Simulation summary

Crystal	Space group	Case	experiment	Method	Remark	Atomic volume [Å^3/atom]
CaCu4In	#216	uniaxial strain ∥ [001]: -1.5%	-	HSE03	-	16.1
Fe7Ni	#229	-	-	LDA	-	10.5
Pd2Fe7	#162	-	-	GGA-PBEsol	doubtful: the cells may be in different spin or electronic states, so their differences needn't come from the stated change	12.3
PtNiCu2	I4/mmm	-	-	r²SCAN	-	12.2
B4Se4ClF3	Amm2	-	-	r2SCAN+D4	-	22.1
Zr2Mo3Ir	R-3m	-	-	mBEEF	-	17.4
YAuC2	#38	-	-	LDA	doubtful: it relaxed to a cell whose proportions differ from the given one's by over 8%	13.8
cadmium(II) selenide	#11	1.5 GPa	CdSe (P63mc) at ambient pressure: volume 28.05 Å³/atom (diffraction)	HSE	-	28.7
Li3AsO4	I-42m	-	-	r²SCAN	-	10.4
ZnIn2SnN4	#25	-	-	r²SCAN	-	14.6
TaNb2N	#12	-	-	r²SCAN	-	14.9
Y2Zr2Zn3Cd	#107	-	-	GGA-PBEsol	-	20.5
TaCo2P2	#164	-	-	AM05	-	12.8
WRuAg2	Cmcm	-	-	HSE	-	15.8
Ca4ZnHg3As4	#1	-	-	GGA-PBEsol	-	24.2
TaCuZn2	#123	-	-	r²SCAN	-	14.1
ScAlN2	P4/mmm	-1.2% biaxial strain in the (001) plane	-	GGA-PBEsol	-	9.8
GaAlP2	#160	+0.75% equibiaxial strain in (0001)	-	N12	-	20.0
NaCd2InSe2S2	#42	-	-	r²SCAN	-	27.7
ZnSc2SnN4	I-4	-	-	GGA-PBEsol	-	13.8
HfTeF2	#160	-	-	GGA-PBEsol	-	15.8
RhIn2	#225	-	-	WC	-	20.8
ZnCu3	#225	-	-	MACE-MPA-0 (machine-learned potential)	-	12.6
CaZrBi2	R-3m	+1.2% uniaxial strain along [1-100]	-	GGA-PBEsol	-	29.0